First-principles data

Compound; Symmetry; Case; Functional; Result; observed
spinel zinc gallate; -; -; DFT (r2SCAN); "calculated density 6.18 g/cc; formation energy ΔEcp relative to the most competing phases -54 meV per atom; crystal binding energy relative to isolated atoms 4.66 eV per atom"; density = 6.1544 g/cm³
cubic barium zirconate; -; -; hybrid DFT (HSE06); "calculated minimum direct band gap 4.99 eV; calculated density 6.23 g/cc; formation energy ΔEcp relative to the most competing phases -48 meV per atom"; smallest direct gap = 5.3 eV (cubic perovskite, Γ-Γ), density = 6.26 g/cm³ (pycnometry)
orthorhombic perovskite CaCoO3; -; (010) surface; DFT (r2SCAN); surface energy 0.97 J m⁻²; -
Co2Be9Si; P-4m2; -; DFT (r2SCAN); "calculated density 3.90 g/cc; formation energy ΔEcp relative to the most competing phases -57 meV per atom; crystal binding energy relative to isolated atoms 4.24 eV per atom"; -
η-aluminum fluoride; -; -; DD-r²SCANH; calculated VBM–CBM gap 15.54 eV; AlF3 (R-3c): band gap = 11.0 eV (approximate value)
Sc2Cu2In; P4/mbm; -; DFT (r2SCAN); cell volume per atom 17.9 Å³ per atom; -
BiFeWO6; Pna2_1; -; r²SCAN+U; "largest atom-resolved magnetic moment 3.97 μB; spontaneous magnetization 0.00 T; min(E_non-FM) − EFM -13.1 meV per magnetic atom"; -
K7PuB48; Pm-3m; wavelength: 555, thickness: 200; DFT (r2SCAN); variation of reflectance R with polarisation at 555 nm 0 points; -
BaPb4O5; P4/n; -; HSEsol; net magnetization 0.00 μB per atom; -
SrLa2Nb2WO12; P21/c; -; DFT (r2SCAN); cell volume per atom 14.3 Å³ per atom; -
LiGaTi2O6; R3; -; DFT (r2SCAN); formation energy from the elements -2.85 eV per atom; -
NaFe2As2; I4/mmm; double counting: fixed, bands: r2scan, kelvin: 600, wavelength: 5000; r²SCAN+DMFT at 600 K with no U on the anions and a fixed double counting, paramagnetic, from the conductivity under 0.5 eV; ħω_p (DMFT, σ(ω) integrated from 0 to 0.5 eV) 2.63 eV; -
ScSiTe; P-3m1; -; r²SCAN+D4; formation energy from the elements -0.77 eV per atom; -
pyrite-type CdSe2; -; -; Boltzmann equation in r²SCAN+rVV10; "off-diagonal share of the lattice thermal conductivity at 300 K from r2SCAN Boltzmann transport 13.00 %; ratio of maximum to minimum directional lattice thermal conductivity at 300 K from the Boltzmann transport equation with the r2SCAN functional 1.00; smallest eigenvalue of the κL tensor at 300 K (r2SCAN-BTE) 1.71 W m⁻¹ K⁻¹; mean relative phonon linewidth at 300 K (BTE, r2SCAN) 4.30 %; isotropic average of the lattice thermal conductivity tensor at 300 K (Boltzmann transport, r2SCAN meta-GGA) 1.71 W m⁻¹ K⁻¹"; -
Co2Fe3Se13; C2/c; -; DFT (r2SCAN); "largest atom-resolved magnetic moment 0.61 μB; spontaneous magnetization 0.03 T; magnitude of the spin polarization at the Fermi level 76 %; min(E_non-FM) − EFM 10 meV per magnetic atom"; -
Ta2V4O9; P-1; -; r²SCAN+U with independent particles and r²SCAN+U's gap, at long wavelengths; "long-wavelength birefringence in the independent-particle approximation 0.141; static refractive index in the independent-particle approximation 2.66"; -
NaBiSe2; Fd-3m; temperature: 600, bands: hse06, carriers: electrons, doping: 19; AMSET without the carriers' screening of phonons (r²SCAN's bands fitted to HSE06's, with spin-orbit coupling); "S (AMSET, ne = 10¹⁹ cm⁻³, T = 600 K) -416 uV/K; peak n-type thermoelectric power factor S²σ at 600 K from AMSET 9.3 μW/(cm K²); maximum n-type power factor along the best axis at 600 K (AMSET) 9.3 μW/(cm K²); n-type power factor anisotropy at 600 K (AMSET, best-axis peak over worst-axis value at the same doping) 1.0; zT_max (n-type, 600 K, assumed κ_lat) 0.41"; -
TlInGaI3; P2_1/m; gap: HSE06, wavelength: 589, thickness: 500; r²SCAN with independent particles and HSE06's gap; "polarization-dependent absorption edge shift 0.32 eV; absorption coefficient at 589 nm 0.00 per μm; photovoltaic efficiency limit for an absorber thickness of 500 nm 15.7 %; high-frequency dielectric constant ε∞ in the independent-particle approximation 7.69"; -
smithite AgAsS2; -; -; r²SCAN+rVV10; net magnetization 0.00 μB per atom; -
GaGeO2N; C2/m; -; hybrid DFT (HSE06); calculated minimum direct band gap 4.11 eV; -
sodium cuprate(III); Cmcm; temperature: 300; Boltzmann equation in PET-MAD, on a structure that the potential relaxed and DFT didn't; "average κL at 300 K (MLIP, BTE) 10.86 W m⁻¹ K⁻¹; largest eigenvalue of the κl tensor at 300 K (MLIP + BTE) 25.62 W m⁻¹ K⁻¹; lattice thermal conductivity along the least conductive direction at 300 K (BTE, machine-learned potential) 3.06 W m⁻¹ K⁻¹; κL anisotropy (max/min) at 300 K from the phonon BTE with an ML potential 8.37; average lattice thermal conductivity without isotope scattering at 300 K from the Boltzmann transport equation with a machine-learned interatomic potential 10.96 W m⁻¹ K⁻¹; κC/(κP + κC) at 300 K (phonon BTE, ML potential) 4.28 %"; -
ZnHf4Se8; P3m1; -; r²SCAN+rVV10; formation energy from the elements -1.35 eV per atom; -
ScRe2; P63/mmc; -; DFT (r2SCAN); cell volume per atom 17.1 Å³ per atom; volume = 17.23 Å³/atom (diffraction)
U2Mn2C3; C2/m; -; DFT (r2SCAN); "largest atom-resolved magnetic moment 1.80 μB; spontaneous magnetization 0.00 T; magnitude of the spin polarization at the Fermi level 0.00 %; min(E_non-FM) − EFM -84 meV per magnetic atom"; -